Simulation summary

ZnSO4 (F-43m) by WC -> volume 20.1 Å³ per atom [experiment: ZnSO4 (Pnma): volume = 11.55 Å³/atom (diffraction)]
CdMnTi2O6 (No. 148), R-3 atomic arrangement with 0% mixed pairs by SevenNet-l3i5 (machine-learned potential) (remark: not the ground state) -> energy relative to the R3 order 4.834 meV/atom
Pt by SCAN -> density of states within about 0.2 eV of the Fermi level 1.620 states/eV per atom, mean Fermi velocity 4.676 10⁵ m/s
WCr2Si6 (C222), +2% biaxial strain in the (001) plane by PBEsol -> longest distance from W to its first shell of neighbours 2.631 Å, strain normal to the (001) plane -1.054 %
PtPd2Ni3Si3 (No. 38), +1.6% biaxial strain parallel to (010), zero out-of-plane strain by PET-OMAD-S (machine-learned potential) -> energy relative to the unstrained cell 8.386 meV/atom, mean in-plane stress, positive in tension 6.481 GPa
SnWO5 (No. 107), at 3 GPa by PBE -> volume 18.6 Å³ per atom
rock-salt SnSb (No. 225), -1% [111] uniaxial strain by optB86b-vdW (remark: doubtful: the k-mesh, or the interpolation on it, may be too coarse) -> density of states within about 0.2 eV of the Fermi level 0.485 states/eV per atom, mean Fermi velocity 12.87 10⁵ m/s
rhombohedral perovskite CsGeBr3 by r²SCAN -> bulk modulus 11 GPa